Calculated properties

formula  space group  case  expt.  theory  remark  result
Zn$_{3}$NCl$_{2}$I  Pm  -  -  PBEsol+D3(BJ)  -  volume 20 Å³/atom
BaSr$_{3}$SbBr$_{5}$  Imm2  -  -  GGA-PBEsol  -  volume 36 Å³/atom
zinc-blende InP  F-43m  +1.2% shear strain between [110] and [001]  -  r2SCAN+SOC  -  energy relative to the unstrained cell 0.531 meV/atom; shear stress 0.551 GPa
ordered LaLuP$_{0.5}$Sb$_{0.5}$Bi  P2/m  -  -  r²SCAN  -  volume 31 Å³/atom
Cs2TiI6 double perovskite  -  -  a = 11.5 Å  HSE06  -  density 4.415 g/cm³; mean distance to the nearest neighbour 3.061 Å; lattice constant a 11.74 Å; mean distance from the Ti site to its 6 nearest neighbours 2.749 Å
ordered PbS$_{0.5}$Se$_{0.25}$Te$_{0.25}$  Cm  -  -  HSE06  doubtful  mean electron effective mass 0.16 m_e
In$_{5}$Ga$_{2}$P$_{7}$  I$\bar{4}$m2  on the lattice of In5Ga2As7  -  PET-OMAD-S (machine-learned potential)  without LO-TO splitting  highest zone-center phonon frequency 305 cm-1
rock-salt InAs  Fm$\bar{3}$m  -4.5% uniaxial strain along [110]  -  optB88-vdW  -  lowest optical phonon at the zone centre (negative if imaginary) 100.5 cm⁻¹